Computed values

Formula, Symmetry, Method, Volume per atom [Å³/atom], measured
tetragonal SiS2, I-42d, PBE+D3(BJ), 20.9, volume = 21.34 Å³/atom (diffraction)
MgSnO2, Imma, PBE+D3(BJ), 16.4, -